orthorhombic Ir3Cu (Cmmm, #65) by MS1 -> calculated energy gap 0.00 eV
tetragonal K2RbCsOI2 (I4mm, #107) by HSE06 -> calculated energy gap 2.48 eV
rhombohedral HgCd2Mg2Te5 (R3m, #160) by TASK -> calculated energy gap 1.28 eV
vacancy-ordered double perovskite cesium hafnium bromide by HSE06 -> calculated energy gap 4.50 eV
hexagonal Ru6VW (P-6m2, #187) by r2SCAN -> calculated energy gap 0.00 eV
rhombohedral GaY2Lu2N5 (R-3m, #166) by r²SCAN+D3(BJ) -> calculated energy gap 0.73 eV
Cd2Hg3Te5 (R3m), -2% biaxial strain in the (0001) plane by HSE06 -> calculated energy gap 0.42 eV
orthorhombic lanthanum scandate (Pnma, #62), +2.4% strain along the [010] axis, no transverse cell relaxation by DD-RSH-CAM -> calculated energy gap 7.33 eV; vs expt.: unstrained LaScO3 (Pnma): band gap = 6.0 eV (onset of optical conductivity)